| Crystal | Space group | Case | Method | Remark | Highest zone-center phonon frequency [cm⁻¹] | lab value |
|---|---|---|---|---|---|---|
| 211 MAX phase V2AlC | - | under uniaxial strain of -2% in the [11-20] direction | PET-MAD-S 1.6 (machine-learned potential) | without LO-TO splitting | 718 | - |
| tetragonal MgSc2Ru | P4/mmm | - | MACE-MPA-0 (machine-learned potential) | without LO-TO splitting | 227 | - |
| monoclinic CuCdAlS3 | Cm | +2% biaxial strain parallel to (001) | r2SCAN | without LO-TO splitting | 464 | - |
| tetragonal BaLaRh2Ge2 | P4mm | - | HSE06 | doubtful: it relaxed to a cell whose proportions differ from the given one's by over 8%; without LO-TO splitting | 249 | - |
| rhombohedral ZrSi5C6 | R3 | fixed TiSi5C6 cell | r2SCAN | without LO-TO splitting | 949 | - |
| trigonal BaSi2 | P-3m1 | at 0.5 GPa | PET-OMAD-S (machine-learned potential) | without LO-TO splitting | 418 | BaSi2 (orthorhombic, Pnma): highest zone-centre phonon 486 cm⁻¹ (film, Raman microscopy) |
| hexagonal YN | P6_3/mmc | +1.5% shear, axes [1-100] and [11-20] | PBEsol | without LO-TO splitting | 438 | - |
| cubic FeRhCoSi | F-43m | under uniaxial strain of -2% in the [001] direction | PBEsol | without LO-TO splitting | 293 | - |
| In2Au2Sn | P-3m1 | - | MACE-MPA-0 (machine-learned potential) | without LO-TO splitting | 121 | - |
| HfGeO4 | Pmn21 | - | r2SCAN | without LO-TO splitting | 821 | - |
| CdZn2In2O6 | R3m | -3% biaxial strain in the (11-20) plane | r2SCAN | without LO-TO splitting | 698 | - |
| tetragonal IrCuAl2 | P4/mmm | - | PET-OMAD-S (machine-learned potential) | without LO-TO splitting | 392 | - |
| Mg2La3Zn | Cmmm | - | PET-OMat-S (machine-learned potential) | without LO-TO splitting | 199 | - |
| orthorhombic Sn2GeSi | Pmm2 | - | GFN1-xTB (tight binding) | without LO-TO splitting | 345 | - |
| tetragonal MnOsAl | P4/nmm | under uniaxial strain of +2% in the [100] direction | PBEsol | without LO-TO splitting | 384 | - |
| hexagonal YbHgSn | P6_3mc | +2% biaxial strain parallel to (0001) | PBEsol | without LO-TO splitting | 130 | - |